Computed values

PBEsol predicts that monoclinic ordered Al<sub>0.5</sub>Ga<sub>0.5</sub>As (Cm, monoclinic) has a V/N of 23 Å3/atom. GFN1-xTB (tight binding) gives rhombohedral ordered In<sub>0.2</sub>Ga<sub>0.8</sub>P<sub>0.6</sub>As<sub>0.4</sub> (R3m, rhombohedral) (under biaxial strain of -1% in the (10-10) plane) a V/N of 23 Å3/atom. HSE06@PBE predicts that GeSi7 (C2/m) (+0.75% biaxial strain in the (010) plane) has a calculated E<sub>g</sub> (direct) of 1.178 eV. HSE06 predicts that trigonal Zn<sub>6</sub>S<sub>5</sub>Se (P3m1, trigonal) has a calculated E<sub>g</sub> (direct) of 2.810 eV. MACE-MPA-0 (machine-learned potential) predicts that orthorhombic manganese telluride (MnTe) (Cmcm, orthorhombic) (remark: doubtful: it relaxed to a cell whose proportions differ from the given one's by over 8%) has a V/N of 24 Å3/atom. In the lab, MnTe (P63/mmc) shows a volume of 25.20 Å³/atom (diffraction). PET-OMAD-S (machine-learned potential) gives Hg8S7Se (P3m1) a VRH shear modulus G of 13.38 GPa, a polycrystalline Young's modulus (Hill) of 37.20 GPa, a second-order elastic constant C<sub>11</sub> of 75.68 GPa, a second-order elastic constant C<sub>12</sub> of 51.60 GPa, a second-order elastic constant C<sub>13</sub> of 41.89 GPa and a second-order elastic constant C<sub>33</sub> of 88.05 GPa. PBE predicts that rhombohedral Ni<sub>2</sub>H (nickel hydride) (R-3m, rhombohedral) (-1% strain applied along the [0001] axis) has a magnetic moment of 0.1 μB/atom. r²SCAN predicts that spinel CdY2Se4 (Fd-3m) (+1.5% shear strain between [110] and [001]) has an effective mass of electrons of 0.20 m_e. HSE06 predicts that In2GaAlAs4 (Pmm2) has a calculated energy band gap of 1.1 eV. PET-MAD-S 1.6 (machine-learned potential) predicts that hexagonal Ru<sub>2</sub>Si (ruthenium silicide) (P6<sub>3</sub>/mmc, hexagonal) (at 6 gigapascals) has a V/N of 13 Å3/atom. PBE predicts that La2Ni2Cu4P5 (I4/mmm) has a magnetic moment of 0.0 μB/atom. PBE predicts that antiperovskite Cr<sub>3</sub>PtN (opposite spins on successive (111) layers) has a magnetic moment of 0.0 μB/atom. PBE gives monoclinic ordered NaCl<sub>0.6</sub>I<sub>0.4</sub> (C2/m, monoclinic) (under biaxial strain of +1% in the (001) plane) a lattice parameter a of 14.24 Å, a b-axis lattice constant of 4.327 Å, a c-axis length of 10.51 Å, a D<sub>calc</sub> of 2.807 g cm⁻³, a mean nearest-neighbour (NN) spacing of 2.899 Å and a min. Na–1NN distance of 2.783 Å. r²SCAN predicts that monoclinic Ti<sub>5</sub>C<sub>2</sub>N<sub>3</sub> (C2/m, monoclinic) (under biaxial strain of +1% in the (001) plane) has a V/N of 10 Å3/atom. PBEsol gives tetragonal hafnium oxide (+2.4% strain applied along the [001] axis) an average Poisson strain of -0.245 %. PBE+D3 gives monoclinic InAl<sub>2</sub>N<sub>3</sub> (indium aluminum nitride) (Cm, monoclinic) (under biaxial strain of +1.6% in the (100) plane) an effective mass of electrons of 0.21 m_e.